* Ag₂AlSc₃ in P3̄m1, #164: PET-OMAD-S (machine-learned potential) formation energy from the elements -0.36 eV per atom
* Pb₂SeTe₂Zn in I4̄m2, #119: HISS theoretical lowest direct band-gap energy E_dir 1.427 eV, orientationally averaged effective hole mass (harmonic average) 0.506 m_e
* Ga₂PbTe₄ in Cccm, #66: MS0 orientationally averaged effective hole mass (harmonic average) 0.443 m_e
* AlC₂CsOS₅ in P1, #1: PBEsol+D3(BJ) ΔH_mix relative to CsAlC₂O₆ (R3̄) and CsAlC₂S₆ (R3̄) 35.77 meV/atom
* ordered WS₁.₂₅Se₀.₇₅ in P3m1, #156, at 1.5 gigapascals: DFT (LDA) theoretical lowest direct band-gap energy E_dir 0.653 eV
* BiCd₂O₆Y in R3, #146: SevenNet-0 (machine-learned potential) volume 14.5 Å^3/atom
* zincblende mercuric telluride: vdW-DF3-opt2 volume 35.9 Å^3/atom; vs observed: volume 34.01 Å³/atom (diffraction)
* Cs₂H₄Zn in I4/mmm, #139: WC volume 17.5 Å^3/atom